First-principles data

Q: What does rev-vdW-DF2 give for ordered Cd₀.₂₅Hg₀.₅Zn₀.₂₅Te [Pmm2, no. 25] (under uniaxial strain of +1.2% in the [001] direction)?
A: The volume is 34.8 Å³/atom.

Task: estimate the PBEsol result for HfZr2SiO8 [Pmmm] (at 7.5 GPa).
Answer: volume 11.2 Å³/atom

Q: What does RPBE give for CoGe₂ [I4/mmm, no. 139]?
A: The volume is 14.8 Å³/atom.

In experiments on V (Im-3m), the volume is 13.83 Å³/atom (298 K, diffraction).
Q: What does MEAM (force field) give for V [Im3̄m, no. 229]?
A: The volume is 13.5 Å³/atom.

In the lab, Mn2Sr2O5 (Pbam) shows a volume of 12.58 Å³/atom (diffraction).
Task: estimate the LDA result for Mn₂Sr₂O₅ [P4/mmm, no. 123] ((100)-layered antiferromagnetic order).
Answer: volume 11.6 Å³/atom

Task: estimate the PBE result for PtNi3Si4 [Pm].
Answer: volume 13.0 Å³/atom

Q: What does SevenNet-l3i5 (machine-learned potential) give for L12 CuPt3 [Pm-3m]?
A: The volume is 14.9 Å³/atom.

Experimentally, Sc (Fm-3m) has a volume of 23.41 Å³/atom (diffraction).
Q: What does PET-OMat-S (machine-learned potential) give for face-centered cubic Sc?
A: The volume is 24.7 Å³/atom.

Measurements on Rh (Fm-3m) find a volume of 13.75 Å³/atom (diffraction).
Task: estimate the GFN1-xTB (tight binding) result for fcc Rh.
Answer: volume 14.2 Å³/atom

Task: estimate the PET-MAD-S 1.6 (machine-learned potential) result for AuCoSe₄ [P2₁/c, no. 14] (-1% equibiaxial strain in (001)).
Answer: volume 19.3 Å³/atom

Q: What does PBE give for Bi₂K₃ [C2/c, no. 15]?
A: The volume is 42.7 Å³/atom.

Task: estimate the GFN1-xTB (tight binding) result for AlB3N4 [Pmm2] (at 1.5 GPa).
Answer: volume 10.4 Å³/atom

In the lab, In2CdTe4 (I-4) shows a volume of 34.10 Å³/atom (diffraction).
Task: estimate the PET-MAD-S 1.6 (machine-learned potential) result for In₂CdTe₄ [P1, no. 1].
Answer: volume 36.1 Å³/atom

Q: What does PBEsol give for Co₃MgO₄ [Pm, no. 6]?
A: The volume is 11.0 Å³/atom.

Task: estimate the PBE result for Ti₂PbBaO₆ [P4/mmm, no. 123].
Answer: volume 12.8 Å³/atom

Q: What does MACE-MPA-0 (machine-learned potential) give for MnVB₄ [Pmmm, no. 47] (-2.4% equibiaxial strain in (100))?
A: The volume is 7.3 Å³/atom.

Task: estimate the PBE+D4 result for AlGa₂As₃ [P3m1, no. 156].
Answer: volume 23.0 Å³/atom

Task: estimate the SevenNet-l3i5 (machine-learned potential) result for ordered NiGe₀.₅Si₀.₅ [Pmn2₁, no. 31] (+1% equibiaxial strain in (001)).
Answer: volume 12.9 Å³/atom

Q: What does LDA give for SiC₃ [Pmm2, no. 25] (under an applied pressure of 2 GPa)?
A: The volume is 10.7 Å³/atom.

Q: What does PET-OMat-S (machine-learned potential) give for AlGa₂In₃Sb₆ [C2, no. 5]?
A: The volume is 33.2 Å³/atom.

When NiCO3 (R-3c) is measured, the volume is 8.98 Å³/atom (diffraction).
Task: estimate the WC result for gaspéite (NiCO₃) ((101̄0)-layered antiferromagnetic order).
Answer: volume 8.7 Å³/atom

As measured, In2Ag (I4/mcm) has a volume of 22.17 Å³/atom (diffraction).
Task: estimate the PBE result for In₂Ag [I4/mmm, no. 139].
Answer: volume 23.6 Å³/atom

Measurements on Cu3As (P-3c1) find a volume of 13.48 Å³/atom (diffraction).
Task: estimate the PBE result for Cu₃As [Pm3̄m, no. 221].
Answer: volume 13.3 Å³/atom

Q: What does r²SCAN give for antiperovskite InSc₃C [Pm3̄m, no. 221]?
A: The volume is 18.8 Å³/atom.

Task: estimate the PET-OMat-S (machine-learned potential) result for Hf₄CN₃ [R3̄m, no. 166] (under uniaxial strain of +2% in the [0001] direction).
Answer: volume 12.0 Å³/atom

Q: What does PBEsol give for NiCoGeSi [Pmc2₁, no. 26] (under uniaxial strain of +1.5% in the [010] direction)?
A: The volume is 12.3 Å³/atom.

Experiment gives unstrained CrCuS2 (R3m) a volume of 16.20 Å³/atom (4 K, diffraction).
Task: estimate the MACE-MPA-0 (machine-learned potential) result for CrCuS₂ [R3m, no. 160] (-2% equibiaxial strain in (0001)).
Answer: volume 16.2 Å³/atom

Q: What does SevenNet-l3i5 (machine-learned potential) give for ordered GaP₀.₈₇₅As₀.₁₂₅ [R3, no. 146] (+1% equibiaxial strain in (0001))?
A: The volume is 19.7 Å³/atom.

Q: What does PBE give for TiWO5 [I4mm] (at 20 GPa)?
A: The volume is 14.4 Å³/atom.

In experiments on NiZn (P4/mmm), the volume is 12.19 Å³/atom (diffraction).
Task: estimate the PET-MAD-S 1.6 (machine-learned potential) result for L10 NiZn [P4/mmm].
Answer: volume 11.5 Å³/atom

Q: What does PBEsol give for AlCoO3 [Pm-3m]?
A: The volume is 9.4 Å³/atom.

Task: estimate the PBE+D3(BJ) result for W2S3Te [Imm2].
Answer: volume 19.2 Å³/atom